formula  symmetry  method  remark  result  experimental value
half-Heusler ZrNiSn  -  vdW-DF3-opt2  -  effective isotropic shear modulus μ 75.5 GPa; effective isotropic Young modulus Y 189 GPa; aggregate Poisson's ratio 0.255; second-order elastic constant C11 246 GPa; second-order elastic constant C12 70.7 GPa; second-order elastic constant C13 70.7 GPa  shear modulus 85 GPa (half-Heusler, isotropic polycrystal, printed as c44, RUS), Young's modulus 187.7 GPa (half-Heusler, polycrystal, RUS), Poisson's ratio 0.249 (half-Heusler, polycrystal, hot-pressed)
alpha-Ti  No. 194  HSEsol  -  effective isotropic shear modulus μ 73.5 GPa; effective isotropic Young modulus Y 186 GPa; aggregate Poisson's ratio 0.267; second-order elastic constant C11 232 GPa; second-order elastic constant C12 88.4 GPa; second-order elastic constant C13 81.6 GPa  shear modulus 45 GPa (298 K, annealed), Young's modulus 116 GPa (hcp), Poisson's ratio 0.33 (hcp), C11 163 GPa (hexagonal, single crystal), C12 92 GPa (hcp), C13 69 GPa (hcp alpha, single crystal, ultrasonic)
Ti₃AlC₂  No. 194  RPBE  -  effective isotropic shear modulus μ 123 GPa; effective isotropic Young modulus Y 290 GPa; aggregate Poisson's ratio 0.179; second-order elastic constant C11 341 GPa; second-order elastic constant C12 72.0 GPa; second-order elastic constant C13 63.1 GPa  shear modulus 124 GPa, Young's modulus 260 GPa (polycrystal, nanoindentation), Poisson's ratio 0.2 (295 K, pulse-echo ultrasound)
AuGa2  Fm-3m  HSE06+D3  -  effective isotropic shear modulus μ 25.2 GPa; effective isotropic Young modulus Y 70.0 GPa; aggregate Poisson's ratio 0.389; second-order elastic constant C11 123 GPa; second-order elastic constant C12 95.7 GPa; second-order elastic constant C13 95.7 GPa  -
Fe₇C₃  No. 62  DFT-LDA  -  effective isotropic shear modulus μ 110 GPa; effective isotropic Young modulus Y 292 GPa; aggregate Poisson's ratio 0.332; second-order elastic constant C11 389 GPa; second-order elastic constant C12 198 GPa; second-order elastic constant C13 222 GPa  -
ε-FeSi  P213  RPBE  -  effective isotropic shear modulus μ 137 GPa; effective isotropic Young modulus Y 336 GPa; aggregate Poisson's ratio 0.230; second-order elastic constant C11 367 GPa; second-order elastic constant C12 128 GPa; second-order elastic constant C13 128 GPa  shear modulus 116.5 GPa (ultrasonic interferometry with synchrotron X-rays), Young's modulus 310 GPa, C11 316.7 GPa (single crystal, 300 K), C12 113 GPa (single crystal, 300 K)
Be2C  Fm-3m  r2SCAN+D3  -  effective isotropic shear modulus μ 253 GPa; effective isotropic Young modulus Y 544 GPa; aggregate Poisson's ratio 0.0733; second-order elastic constant C11 621 GPa; second-order elastic constant C12 8.1 GPa; second-order elastic constant C13 8.1 GPa  Young's modulus 350 GPa, Poisson's ratio 0.1 (ceramic, 298 K, hot pressed, 92% dense, 90-96% pure)
KAl3(SO4)2(OH)6  R-3m  r2SCANh  -  effective isotropic shear modulus μ 53.1 GPa; effective isotropic Young modulus Y 125 GPa; aggregate Poisson's ratio 0.179; second-order elastic constant C11 195 GPa; second-order elastic constant C12 50.0 GPa; second-order elastic constant C13 25.5 GPa  -
aluminate sodalite Ca₄Al₆WO₁₆  No. 217  r2SCAN+D3  D3 may have made this false  effective isotropic shear modulus μ 36.4 GPa; effective isotropic Young modulus Y 96.1 GPa; aggregate Poisson's ratio 0.321; second-order elastic constant C11 115 GPa; second-order elastic constant C12 77.2 GPa; second-order elastic constant C13 77.2 GPa  -
chalcopyrite AgGaS₂  No. 122  r²SCAN  -  effective isotropic shear modulus μ 19.9 GPa; effective isotropic Young modulus Y 54.3 GPa; aggregate Poisson's ratio 0.367; second-order elastic constant C11 88.9 GPa; second-order elastic constant C12 60.3 GPa; second-order elastic constant C13 59.1 GPa  shear modulus 19 GPa, Young's modulus 52 GPa, Poisson's ratio 0.37, C11 87.9 GPa (chalcopyrite, Brillouin scattering), C12 58.4 GPa (chalcopyrite, Brillouin scattering), C13 59.2 GPa (tetragonal, single crystal, 298 K)
B32 LiIn  -  PBE+D3  -  effective isotropic shear modulus μ 13.1 GPa; effective isotropic Young modulus Y 35.5 GPa; aggregate Poisson's ratio 0.352; second-order elastic constant C11 43.2 GPa; second-order elastic constant C12 38.2 GPa; second-order elastic constant C13 38.2 GPa  C11 55.89 GPa (single crystal, 293 K, ultrasonic), C12 41.69 GPa (single crystal, 293 K, ultrasonic)
YAlO3  Pnma  r²SCAN  -  effective isotropic shear modulus μ 126 GPa; effective isotropic Young modulus Y 316 GPa; aggregate Poisson's ratio 0.250; second-order elastic constant C11 319 GPa; second-order elastic constant C13 132 GPa; second-order elastic constant C33 390 GPa  -